Simulation summary

Task: estimate the r²SCAN result for zincblende beryllium oxide (+3% biaxial strain parallel to (001), zero out-of-plane strain).
Answer: calculated smallest direct gap 7.758 eV
As measured, unstrained BeO (wurtzite, P63mc) has a band gap of 10.6 eV.

Task: estimate the HSE06 result for Ba4CaTe5 (space group I4/mmm).
Answer: calculated smallest direct gap 2.265 eV

Task: estimate the HSE06 result for AlBNP (space group P3m1) (under 5 GPa).
Answer: calculated smallest direct gap 2.380 eV

Task: estimate the HSE06 result for Ta2Nb2AsN3 (space group Pmm2) (+1.6% biaxial strain in the (001) plane).
Answer: calculated smallest direct gap 0.617 eV, energy relative to the unstrained cell 11.91 meV/atom and mean in-plane stress, positive in tension 9.504 GPa

Task: estimate the HSE06 result for Ag2TlBSe4 (space group I-4).
Answer: calculated smallest direct gap 1.119 eV

Task: estimate the PBEsol result for Sn2Zn2S3Se (space group P3m1).
Answer: calculated smallest direct gap 0.938 eV

Task: estimate the LDA result for cinnabar-type CdTe (space group P3121) (-0.5% uniaxial strain along [1-100]).
Answer: calculated smallest direct gap 0.814 eV
Measurements on unstrained CdTe (zinc blende, F-43m) find a band gap of 1.5 eV.

Q: What does HSE06 give for Sn2ZrSiO6 (space group R3)?
A: The calculated smallest direct gap is 3.893 eV and the hole mass (harmonic mean over directions) is 0.458 m_e.

Task: estimate the r2SCAN0 result for ordered ZnS0.25Te0.75 (space group P3m1).
Answer: calculated smallest direct gap 2.331 eV

Q: What does r²SCAN give for tetragonal scheelite bismuth vanadate (biaxially strained by +2% in the (001) plane)?
A: The calculated smallest direct gap is 2.522 eV.

Task: estimate the HSE06 result for barium oxide (space group P6_3/mmc) (initialized in the wurtzite phase).
Answer: calculated smallest direct gap 3.430 eV
In the lab, BaO (NaCl type, Fm-3m) shows a smallest direct gap of 3.98 eV (single crystal, 2 K, direct gap at X point).

Task: estimate the DD-r2SCANH result for layered antiperovskite Li7O2Br3 (space group I4/mmm).
Answer: calculated smallest direct gap 7.717 eV

Q: What does HSE06 give for beta-tungsten disilicide (uniaxial strain ε = -0.5% along [1-100])?
A: The calculated smallest direct gap is 1.155 eV.

Task: estimate the AM05 result for hexagonal delafossite YCuO2 (strained +1.2% in shear between [11-20] and [1-100]).
Answer: calculated smallest direct gap 2.681 eV

Q: What does HSE06 give for Ga2AlPN2 (space group Imm2)?
A: The calculated smallest direct gap is 1.031 eV.

Q: What does HSE06 give for Cd3Sc3Sb3SeS2 (space group Cm)?
A: The calculated smallest direct gap is 1.325 eV.